orthorhombic MoP2 (Cmc21), silicon substitutional on phosphorus (4-fold site), sublattice concentration 1/24 by DFT-PBE → density of states within about 0.4 eV of the Fermi level 0.212 states/eV per atom
tetragonal ordered Ga0.5Al0.5P (P-4m2), neutral aluminum on the gallium site, pure-element reservoirs, 32-atom supercell by DFT-PBEsol (remark: doubtful: it includes the strain energy of another functional's geometry) → formation energy -0.39 eV
HfPtSe3Te (Pm) by r²SCAN+rVV10 → formation energy -0.84 eV per atom
monoclinic HfZr2Se5Te (Cm), two-dimensional (2D) nanosheet, layer count 2 by DFT-PBE (remark: doubtful: the average over energy may be far from the value at the Fermi level itself, and can even change the other way) → density of states within about 0.2 eV of the Fermi level 0.121 states/eV per atom
monoclinic Zn2CdGa2GeO8 (Cm) by PBE+D3(BJ) (remark: doubtful: it includes the strain energy of another functional's geometry) → formation energy -1.50 eV per atom
monoclinic Al3In3SbAs4P (Cm) by BLYP → mean electron effective mass 0.07 electron masses
orthorhombic TiIrSi2(010) surface (Pmc21), thickness t = 9.3 Å by DFT (r2SCAN) → work function 4.79 eV
rhombohedral VTiCN(11-20) surface (R3m), thickness t = 8.8 Å by vdW-DF2 → density of states within about 0.2 eV of the Fermi level 0.433 states/eV per atom
orthorhombic ScTiN2 (Pmmn), indium substitutional on titanium, sublattice concentration 1/8 by DFT-PBEsol (remark: doubtful: it includes the strain energy of another functional's geometry) → substitution energy 5.34 eV
rhombohedral AuAg3 (R-3m) by DFT-PBEsol → volume 16.7 Å³ per atom
monoclinic Pd2HgCoO4(100) surface (C2/m), thickness t = 17.7 Å by PET-OMAD-S (machine-learned potential) → surface energy 1.66 J/m²
α-Al2O3 (R-3c) by DFT (r2SCAN) → volume 8.5 Å³ per atom [measured: volume = 8.49 Å³/atom (diffraction)]
monoclinic ordered In0.75Ga0.25P (Cm) by DFT-PBE → lattice constant a 15.32 Å, lattice constant b 4.124 Å, lattice constant c 7.147 Å
L12 AuCu3(111) surface, thickness t = 6.5 Å by DFT-PBEsol (remark: doubtful: the k-mesh, or the interpolation on it, may be too coarse) → density of states within about 0.2 eV of the Fermi level 0.509 states/eV per atom
Al, (110) film, about 10 Å thick, with Cu for the outermost Al by DFT (LDA) → work function 4.61 eV
Ag3CuSn2 (Immm), (010) surface, 8.4 Å film by DFT-PBEsol (remark: doubtful) → density of states within about 0.2 eV of the Fermi level 0.394 states/eV per atom
orthorhombic GeC (Imm2) by rev-vdW-DF2 (remark: doubtful) → density of states within about 0.2 eV of the Fermi level 0.314 states/eV per atom
B2 NiAl(110) surface (Pm-3m), thickness t = 6.0 Å by SevenNet-l3i5 (machine-learned potential) → surface energy 1.52 J/m²
tetragonal SrTiO3(100) surface, thickness t = 8.3 Å by PBE+U (remark: doubtful: it includes the strain energy of another functional's geometry) → surface energy 1.21 J/m²
orthorhombic TiRuO4(010) surface (Cmmm), thickness t = 13.2 Å by DFT-PBEsol (remark: doubtful) → surface energy 0.66 J/m²
hexagonal ordered GaTe0.5Se0.5 (P-6m2) by PBEsol+D3 (remark: doubtful) → shear modulus (Hill average) 19.98 GPa, Young's modulus (Hill average) 50.26 GPa, elastic constant C11 79.37 GPa, elastic constant C12 21.32 GPa, elastic constant C13 22.32 GPa, elastic constant C33 38.48 GPa
orthorhombic Li2CuO2(010) surface (Immm), thickness t = 5.6 Å by DFT-PBE → surface energy 0.59 J/m²
orthorhombic VGeO4(010) surface (Cmmm), thickness t = 9.7 Å by DFT-PBE → net magnetic moment 0.16 μB per atom
Ni by DFT-PBEsol → volume 10.4 Å³ per atom [measured: volume = 10.94 Å³/atom (293 K, diffraction)]